{"compound": "LaGdBi30O16Se32", "space_group": "Pm", "method": "HSE06", "theoretical band gap E_g [eV]": 1.21}
{"compound": "Ti4VN5", "space_group": "P63/mmc", "method": "r2SCAN", "formation energy [eV/atom]": -1.77}
{"compound": "Ni8Si", "space_group": "I4/mmm", "method": "r2SCAN", "volume per atom [Å³ per atom]": 10.5}
{"compound": "LaYMgTeSe3", "space_group": "Pnma, #62", "method": "r2SCAN", "modulus of rigidity (G) [GPa]": 17, "E-modulus [GPa]": 45}
{"compound": "CaAl2O4", "space_group": "P21/m", "method": "HSE06", "theoretical smallest valence-to-conduction band separation at the same k-point [eV]": 6.45}
{"compound": "CaMgS2 (calcium magnesium sulfide)", "space_group": "Pmma, #51", "method": "r2SCAN", "formation energy [eV/atom]": -2.04}
{"compound": "Pt17Ge9", "space_group": "Amm2", "system": "(111) surface", "method": "r2SCAN", "surface formation energy [J m⁻²]": 1.26}
{"compound": "KNbO2 (potassium niobium oxide)", "space_group": "P-6m2, #187", "method": "r2SCAN", "net spin moment [μ_B/atom]": 0.00}
{"compound": "Sc2AsSe", "space_group": "R-3m", "method": "PBEsol", "formation energy [eV/atom]": -1.60}
{"compound": "Sr11Ge4N6", "space_group": "P4/nbm, #125", "method": "r2SCAN", "net spin moment [μ_B/atom]": 0.00}
{"compound": "KNa2BiO4 (potassium sodium bismuth oxide)", "space_group": "C2/m, #12", "method": "G0W0 from r²SCAN", "one-shot GW band gap [eV]": 3.10}
{"compound": "BeInAl2AsSe4", "space_group": "P1", "system": "N on Se's site", "method": "the study of a defect (r²SCAN, against HSE06's band edges, with one trapped carrier's self-interaction removed)", "mid-gap defect formation energy in the most favourable chemical-potential limit [eV]": 1.91}
{"compound": "V5Te6 (vanadium telluride)", "space_group": "C2/m, #12", "method": "r²SCAN+rVV10", "volume per atom [Å³ per atom]": 24.1}
{"compound": "Zn6In5GaAs6Te6", "space_group": "Pm, #6", "method": "r²SCAN+rVV10", "theoretical band gap E_g [eV]": 0.89}
{"compound": "W4IrC3 (tungsten iridium carbide)", "space_group": "P-6m2, #187", "method": "r2SCAN", "ρ [g/cm³]": 17.24, "E_hull (compound itself excluded from the hull) [meV atom⁻¹]": 37, "cohesion energy [eV/atom]": 7.90, "density of states at the Fermi energy [per eV per atom]": 0.20}
{"compound": "Sn3O4F4", "space_group": "C2/c, #15", "method": "r²SCAN+rVV10", "theoretical band gap E_g [eV]": 2.92}
{"compound": "Li4CaZn intermetallic", "space_group": "Cmmm, #65", "system": "(110)-oriented surface", "method": "RPBE", "remark": "on the LiCa side of (110), next to Ca and Li", "dissociation barrier of adsorbed N2 (RPBE) [eV]": 1.01}
{"compound": "Ta2W3Ni4", "space_group": "I4mm", "method": "r2SCAN", "root mean square Fermi velocity [10⁵ m/s]": 3.10, "ω_p (E ∥ a) [eV]": 3.39, "plasma frequency ω_p along b [eV]": 3.39, "c-axis plasma frequency [eV]": 2.49}
{"compound": "FeVO4", "space_group": "Cmcm", "method": "HSE06", "maximum atomic magnetic moment μ_max [μ_B]": 4.04, "saturation magnetisation μ_0M_s [T]": 0.00, "energy of the lowest non-ferromagnetic order relative to the ferromagnetic state [meV per magnetic atom]": -19, "observed": "FeVO4 (P-1): ordered moment = 4.51 μB (for Fe, the largest of three sites, along the ellipse's major axis, at 2 K, by neutron diffraction)"}
{"compound": "NiTi2Te4 (nickel titanium telluride)", "space_group": "P2_1/m, #11", "method": "r2SCAN", "net spin moment [μ_B/atom]": 0.00}
{"compound": "NdGaO3 (NGO)", "space_group": "R-3c, #167", "method": "HSE06", "remark": "4f levels left out", "theoretical band gap E_g [eV]": 5.71, "observed": "NdGaO3 (Pnma): band gap = 3.8 eV (single crystal)"}
{"compound": "GaCrO3 (gallium chromium oxide)", "space_group": "C2/m, #12", "method": "HSE06", "maximum atomic magnetic moment μ_max [μ_B]": 2.45, "saturation magnetisation μ_0M_s [T]": 0.00, "energy of the lowest non-ferromagnetic order relative to the ferromagnetic state [meV per magnetic atom]": -4}
{"compound": "BeHfN2 (beryllium hafnium nitride)", "space_group": "P3m1, #156", "method": "HSE06", "theoretical smallest valence-to-conduction band separation at the same k-point [eV]": 3.90, "theoretical E_gap with SO coupling [eV]": 3.06}
{"compound": "SrB4O7 (strontium tetraborate)", "space_group": "P2_12_12, #18", "method": "r2SCAN", "ρ [g/cm³]": 4.02, "E_hull (compound itself excluded from the hull) [meV atom⁻¹]": 12, "cohesion energy [eV/atom]": 6.68, "observed": "SrB4O7 (Pmn21): density = 4 g/cm³"}
{"compound": "Cs3Pb4CuF12 (cesium lead copper fluoride)", "space_group": "Immm, #71", "system": "(112)-oriented surface", "method": "DD-RSH-CAM, as a correction to r²SCAN", "DD-RSH-CAM ionization potential [eV]": 6.33, "electron affinity χ calculated with DD-RSH-CAM [eV]": 0.55}
{"compound": "Ru4PoTe7", "space_group": "R3, #146", "method": "HSE06", "theoretical smallest valence-to-conduction band separation at the same k-point [eV]": 0.90, "theoretical E_gap with SO coupling [eV]": 0.54}
{"compound": "Li2CaAl2O2N2", "space_group": "P4_2/m, #84", "method": "r²SCAN+U ΔSCF, scaled to measurement", "estimated E_abs (Ce³⁺, lowest 4f→5d) [eV]": 2.51}
{"compound": "SrSc11Zr4N16 (strontium scandium zirconium nitride)", "space_group": "I4/mmm, #139", "method": "r2SCAN", "volume per atom [Å³ per atom]": 11.9}
{"compound": "Fe2MnSi", "space_group": "P42/mmc", "system": "(112) surface", "method": "RPBE", "remark": "on (112), next to Fe and Mn", "dissociative adsorption barrier of gas-phase N2 (RPBE) [eV]": 0.45, "dissociation barrier of adsorbed N2 (RPBE) [eV]": 0.83, "E_TS for N2 dissociation in RPBE [eV]": 0.45, "DFT-RPBE energy of side-by-side N2 dissociation products [eV]": -1.39}
{"compound": "Ge7Si9", "space_group": "P1, #1", "method": "HSE06", "theoretical band gap E_g [eV]": 1.06}
{"compound": "Ba4Nb14O23", "space_group": "Cmmm", "system": "neutral O vacancy", "method": "r2SCAN", "change in total supercell magnetisation on introducing a vacancy [μ_B]": 0.95}
{"compound": "GdAg24AlRh6F48", "space_group": "P-1, #2", "method": "r2SCAN", "remark": "the magnetic order is undecided", "net spin moment [μ_B/atom]": 0.09}